DFT results

* BaCu3O4 (space group Cmmm, no. 65): DFT-r2SCAN mean atomic volume 15 A^3/atom [measured: volume 14.97 Å³/atom (diffraction)]
* Hf2RuRh (space group Fm-3m): DFT-HSE06 near-Fermi-level density of states (DOS, window half-width ≈ 0.2 eV) 0.660 states/eV per atom, average v_F 4.862 10⁵ m/s
* WS2 (space group R-3m): optB86b-vdW near-Fermi-level density of states (DOS, window half-width ≈ 0.2 eV) 0.359 states/eV per atom, average v_F 4.539 10⁵ m/s
* Pt5Se6Te4 (space group P3m1, no. 156), at p = 1 GPa: r2SCAN+D3(BJ) mean atomic volume 22 A^3/atom
* SSc3Se2 (space group Immm, no. 71): DFT-PBEsol (remark: without LO-TO splitting) highest optical phonon frequency at Γ 372 1/cm
* Ag2Al2SeS3 (space group C2): HLE17 computed bandgap energy 2.9 eV
* theta-Al2O3, at p = 6 GPa: DFT-PBEsol min. optical phonon freq. at Γ (imag. as negative) 184.1 1/cm, average lattice thermal conductivity at 300 K 41.13 W/(m·K), directionally averaged lattice thermal conductivity at 300 K without isotope scattering 41.21 W/(m·K) [measured: Al2O3 (alumina) at ambient pressure: thermal conductivity 35 W/(m K)]
* CaGeTe2 (space group R-3m, no. 166), at p = 3 GPa: DFT-r2SCAN (remark: without LO-TO splitting) highest optical phonon frequency at Γ 211 1/cm
* SrCaCd2 (space group Fm-3m): PET-MAD-S 1.6 (machine-learned potential) polycrystalline shear modulus in the Voigt-Reuss-Hill approximation 17.84 GPa, polycrystalline Young's modulus (Hill) 44.97 GPa, single-crystal elastic constant C11 45.66 GPa, single-crystal elastic constant C12 24.12 GPa, single-crystal elastic constant C44 25.02 GPa, isotropic Poisson ratio (VRH) 0.261
* AgCuF6 (space group R-3), +2.4% biaxial strain in the (11-20) plane: DFT-r2SCAN maximum site-projected spin moment 1.052 μB, average in-plane stress (tensile positive) 2.299 GPa
* Al5NbTi2 (space group Pmmm, no. 47): DFT (LDA) E_form -0.4 eV per atom
* TiRh3 (space group Pm-3m), +3% uniaxial strain along [001], other dimensions held: optB88-vdW computed bandgap energy 0.0 eV [measured: unstrained TiRh3 (Pm-3m): band gap 0 eV (a metal, no gap)]
* SSe5Zr3 (space group P3m1, no. 156): PET-OMat-S+D3(BJ) (machine-learned potential) (remark: without LO-TO splitting) highest optical phonon frequency at Γ 317 1/cm
* HgHfF6 (space group R-3): DFT-PBEsol E_form -2.9 eV per atom
* AgBrCl3Ga (space group P1, no. 1), -2% [100] uniaxial strain: PET-OMAD-S (machine-learned potential) min. optical phonon freq. at Γ (imag. as negative) 31.22 1/cm
* Ge2HfPt2 (space group I4/mmm, no. 139): PET-OMat-S (machine-learned potential) (remark: doubtful: it relaxed to a cell whose proportions differ from the given one's by over 8%) E_form -0.4 eV per atom
* Au5Pd3Pt4 (space group Cm, no. 8): DFT-PBEsol near-Fermi-level density of states (DOS, window half-width ≈ 0.4 eV) 0.896 states/eV per atom, polycrystalline shear modulus in the Voigt-Reuss-Hill approximation 51.33 GPa, polycrystalline Young's modulus (Hill) 142.8 GPa, highest zone-center phonon frequency of the computed cell 201.3 1/cm, isotropic Poisson ratio (VRH) 0.391, polycrystalline longitudinal sound velocity 3.947 km s⁻¹
* CuGa2V (space group P4/mmm, no. 123): DFT-HSE06 bulk modulus B_0 145 GPa
* N2SiZn (space group R3m, no. 160), at p = 9 GPa: LMBJ computed bandgap energy 1.6 eV
* Al3Cu6MoTa2 (space group Cmmm, no. 65): rev-vdW-DF2 (remark: doubtful: it includes the strain energy of another functional's geometry) E_form -0.1 eV per atom
* BiO3Y (space group R3c, no. 161): DFT-PBEsol mean atomic volume 15 A^3/atom
* Ag5Sr (space group F-43m, no. 216): PET-OMAD-S (machine-learned potential) mean atomic volume 20 A^3/atom [measured: Ag5Sr (P6/mmm): volume 21.29 Å³/atom (diffraction)]
* Ba4CdZn (space group Cmmm, no. 65), (001)-plane biaxial strain: -1.5%: DFT-PBEsol near-Fermi-level density of states (DOS, window half-width ≈ 0.2 eV) 1.062 states/eV per atom, strain energy 1.996 meV per atom, average in-plane stress (tensile positive) -0.516 GPa
* Ag5Al (space group P4/mmm, no. 123), at p = 3 GPa: DFT-PBEsol mean atomic volume 16 A^3/atom